MnLaYO4 (space group I4mm), on the lattice of MgLaYO4 | LDA | net magnetic moment: 0.57 μB per atom
L11 NiCu (space group R-3m), +2% biaxial strain in the (0001) plane | TPSS (remark: doubtful) | net magnetic moment: 0.07 μB per atom
RhCo6 (space group Cmcm) | vdW-DF-cx | net magnetic moment: 1.53 μB per atom
Mn2Fe2PtNi3 (space group Amm2, orthorhombic), -0.5% strain applied along the [100] axis | WC | net magnetic moment: 1.76 μB per atom
LiMn2InTe4 (space group I-42m, tetragonal) | PBE | net magnetic moment: 0.00 μB per atom
CuSn2ZnO4 (space group P4/nmm, tetragonal) | rVV10 | net magnetic moment: 0.02 μB per atom
Ba2CuWO6 (space group Fm-3m, cubic), +2.4% shear, axes [110] and [001] | PBEsol (remark: doubtful) | net magnetic moment: 0.10 μB per atom
CoNi2Cu2 (space group R3m, rhombohedral), under biaxial strain of -1.5% in the (0001) plane, other dimensions fixed | PBEsol | net magnetic moment: 0.42 μB per atom
Ni2MnHg (space group Fm-3m, cubic) | PBE | net magnetic moment: 1.15 μB per atom
Mn6RuPtC2 (space group P4/mmm, tetragonal) | PBEsol (remark: doubtful) | net magnetic moment: 0.77 μB per atom
FePt2Ni (space group P4/mmm, tetragonal), ε_biax = +2% in the (110) plane | PBEsol | net magnetic moment: 1.20 μB per atom
Fe2CoMn (space group R-3m, rhombohedral) | LAK | net magnetic moment: 2.49 μB per atom
TiReSe4 (space group P-6m2, hexagonal) | PBE+D3(BJ) | net magnetic moment: 0.07 μB per atom
cubic perovskite BaRuO3 (space group Pm-3m, cubic) | HSE06 | net magnetic moment: 0.40 μB per atom [measured: saturation moment per atom = 0.16 μB (3C cubic perovskite)]
CaScFe4 (space group F-43m, cubic) | PBEsol | net magnetic moment: 0.90 μB per atom
CrPt2CoO4 (space group P-1) | PBEsol | net magnetic moment: 0.00 μB per atom